Computed values

crystal; space group; case; functional; result; measured
Li2SrSiO4; I-42m, #121; -; r2SCAN; "volumetric mass density 3.62 g/cm^3; energy above the convex hull of competing phases 10 meV atom⁻¹; cohesive energy of the solid 5.51 eV per atom"; -
KTaB2O6; Cm, #8; -; r2SCAN; "volumetric mass density 4.07 g/cm^3; energy above the convex hull of competing phases 15 meV atom⁻¹; cohesive energy of the solid 6.59 eV per atom"; -
Ta2WOs3; P63/mmc; -; r2SCAN; "volumetric mass density 19.16 g/cm^3; energy above the convex hull of competing phases 158 meV atom⁻¹; cohesive energy of the solid 8.15 eV per atom; total density of states (TDOS) at EF 1.11 per eV per atom"; -
MnBr2; P-31m; -; r2SCAN+U+rVV10; "volumetric mass density 4.60 g/cm^3; energy above the convex hull of competing phases 49 meV atom⁻¹"; MnBr2 (P-3m1): density = 4.385 g/cm³ (298 K, specific gravity 25/4 C)
MgZn3O4; Cm, #8; -; r2SCAN; average volume per atom 11.8 Å^3/atom; -
MnO(OH); Cm, #8; -; r2SCAN; E_form -1.68 eV per atom; MnO(OH) (monoclinic, P21/c): formation enthalpy = -577 kJ/mol (298 K)
KAg4F4; Cmmm, #65; no spin; r2SCAN; E_form -1.45 eV per atom; -
Sr3InAs3; Pnma, #62; -; r2SCAN+rVV10; E_form -1.22 eV per atom; -
Lu2H2TeSe; P3m1, #156; -; r2SCAN, at 300 K with vibrations; phonon-corrected volume V at 300 K from the r2SCAN meta-GGA 17.26 Å^3/atom; -
IrIn3; Pnma, #62; -; r2SCAN; calculated electronic band gap 0.00 eV; IrIn3 (P42/mnm): band gap = 0 eV (metallic, no gap)
ZrIrH7; C2/m; -; r2SCAN; "volumetric mass density 5.52 g/cm^3; energy above the convex hull of competing phases -16 meV atom⁻¹; cohesive energy of the solid 3.53 eV per atom"; -
CrBr2F2; Cmmm, #65; -; r2SCAN+rVV10; "volumetric mass density 4.25 g/cm^3; energy above the convex hull of competing phases 116 meV atom⁻¹; cohesive energy of the solid 3.54 eV per atom"; -